HSE run on TiGe (No. 216) finished: calculated energy band gap = 0.65 eV
r²SCAN run on ordered Cd₀.₁₂₅Zn₀.₈₇₅S (No. 156), under +5.4% shear between [0001] and [1-100] finished: calculated energy band gap = 2.13 eV
HSEsol run on Ge2SbScTe5 (P3m1), on the lattice of Ge2SbGaTe5 (remark: doubtful: the step to a band edge, which was taken from another method's bands, may not hold here) finished: calculated energy band gap = 0.51 eV
GGA-PBE run on In₂BAlN₄ (No. 8) finished: calculated energy band gap = 0.54 eV
B3LYP run on ordered AgBr₀.₅I₀.₅ (No. 160) finished: calculated energy band gap = 2.48 eV
PW91 run on HfSiC₂ (No. 8) finished: calculated energy band gap = 0.00 eV
HSE run on GeSi₂O₆ (No. 5) finished: calculated energy band gap = 6.80 eV
r²SCAN run on Ga3AlP3Sb (Amm2) finished: calculated energy band gap = 0.43 eV
PBE+D3(BJ) run on AuSbPI (No. 26), P = 1 GPa finished: calculated energy band gap = 0.00 eV
LDA run on BaSrZrTiO6 (Pmmm) finished: calculated energy band gap = 2.26 eV
optB88-vdW run on HfSiO₄ (hafnium silicate) (No. 69), uniaxially strained by -0.8% along [010] finished: calculated energy band gap = 4.08 eV [observed: unstrained HfSiO4 (amorphous): band gap 6.0 eV]
HSE06@PBE run on Tl₂Y₂S₃O (No. 6) finished: calculated energy band gap = 1.90 eV
HSE06@PBE run on Mo4S7Se (P3m1), at 2 GPa finished: calculated energy band gap = 0.96 eV
GW (G₀W₀@PBE) run on LiAlSe₂ (lithium aluminum selenide) (No. 160) finished: calculated energy band gap = 2.32 eV [observed: LiAlSe2 (Pna21): band gap 3.6 eV (powder, optical band gap)]
r²SCAN+rVV10 run on Na₅LiSe₆ (No. 189), uniaxially strained by +1.6% along [001] finished: calculated energy band gap = 0.00 eV
HSEsol run on Sr₂ScTaO₆ (No. 25) finished: calculated energy band gap = 2.74 eV